Q: What does DFT (PBE) give for the lithium iron cobalt oxide Li4Fe3CoO8 (R-3m, #166)?
A: The net moment is 0.84 μB per atom.

Q: What does DFT (PBEsol) give for Ni3Fe (R-3m) (+3% biaxial strain in the (0001) plane, other dimensions held)?
A: The net moment is 1.12 μB per atom.
In experiments on unstrained Ni3Fe (Pm-3m), the saturation moment per atom is 1.183 μB (magnetic induction).

Q: What does DFT (PBEsol) give for a sheet of FeSbSe4 (remark: not the ground state)?
A: The net moment is 0.26 μB per atom.

Q: What does DFT (PBEsol) give for Li2MnF6 (P42/mnm) (-0.8% biaxial strain in the (001) plane)?
A: The net moment is 0.33 μB per atom.

Task: estimate the LDA (VWN) result for the barium ruthenium niobium oxide Ba2RuNbO6 (P4/mmm, #123) ((110) biaxial strain, ε = +1.5%).
Answer: net moment 0.03 μB per atom

Task: estimate the AM05 result for Sb2RuFeO6 (Pmm2, #25) (remark: doubtful).
Answer: net moment 0.31 μB per atom

Task: estimate the SCAN result for VNb2TaO8 (Cmm2).
Answer: net moment 0.33 μB per atom

Q: What does DFT (PBE) give for the Ru-Co-Ag compound Ru3Co6Ag5 (P3m1, #156)?
A: The net moment is 0.62 μB per atom.

Task: estimate the AM05 result for κ-Fe3AlC (Pm-3m) (-0.75% biaxial strain in the (110) plane).
Answer: net moment 0.31 μB per atom

Task: estimate the PBE+U result for the bismuth iron aluminum oxide Bi2FeAlO6 (R3, #146) (remark: not the ground state).
Answer: net moment 0.50 μB per atom

Q: What does rSCAN give for the cadmium manganese selenide CdMnSe2 (P3m1, #156)?
A: The net moment is 1.25 μB per atom.

Task: estimate the PBEsol+U result for the titanium vanadium oxide TiVO4 (Cmmm, #65) ((010) biaxial strain, ε = +1%).
Answer: net moment 0.17 μB per atom